Calculations on V2MoAu (space group P4/mmm) (on the lattice of Ti2MoAu) with TPSS yield an average DOS within approximately ±0.2 eV of the Fermi level of 1.243 states/eV per atom and a mean Fermi velocity ⟨v_F⟩ of 2.415 10⁵ m/s.
With HSE06, we obtain for CuAgZnSiSTe3 (space group P1, no. 1) ((001)-plane biaxial strain: -1.6%) an a-axis length of 5.773 Å, a b of 5.814 Å, a lattice parameter c of 7.297 Å, a density ρ of 5.494 g/cm³, a mean NN distance of 2.396 Å and a smallest first-neighbour distance of silver of 2.514 Å.
With vdW-DF3-opt1, we obtain for Ba2ScAuO6 (space group Fm-3m, no. 225) a theoretical minimum direct energy gap of 1.346 eV.
With HSE06, we obtain for Si7C (space group Pmm2, no. 25) (uniaxial [010] strain of +2.4%) (remark: doubtful: the run may have ended in a false, metastable or unconverged electronic or spin state) a total energy per atom referenced to zero strain of 6.560 meV atom⁻¹ and a stress along the uniaxial loading direction (positive for tension) of 4.599 GPa.
With r2SCAN, we obtain for Y6C3Se2S (space group C2/m, no. 12) ((001)-plane biaxial strain: +1%) a total energy per atom referenced to zero strain of 2.811 meV atom⁻¹ and an avg. in-plane stress (+ = tension) of 2.248 GPa.
Calculations on VMoSi2C4 (space group P3m1, no. 156) (at a pressure of 4 GPa) with HSE06 yield a theoretical VBM–CBM gap of 0.00 eV.
With HSEsol, we obtain for Ni4W (space group I4/m) a volume of 11.0 A^3/atom. Experimentally, it has a volume of 11.67 Å³/atom (diffraction).
With r2SCAN, we obtain for Ga2BAlN3As (space group Pm, no. 6) (remark: without LO-TO splitting) a highest-frequency Γ mode without LO–TO splitting of 858 cm⁻¹.
Calculations on MoN2 (space group P-6m2, no. 187) with rVV10 yield a theoretical VBM–CBM gap of 0.93 eV.
Calculations on CO2 (space group P42/mnm) with PBEsol+D3 yield a wavenumber of the lowest-lying optical phonon at the Brillouin zone centre (negative if imaginary) of 94.07 cm⁻¹.
With r2SCAN, we obtain for BTaO4 (space group F-43m) an electron band mass of 0.66 m_0.
With GAM, we obtain for K2AgSb (space group Cmcm, no. 63) a ΔH_f of -0.27 eV atom⁻¹.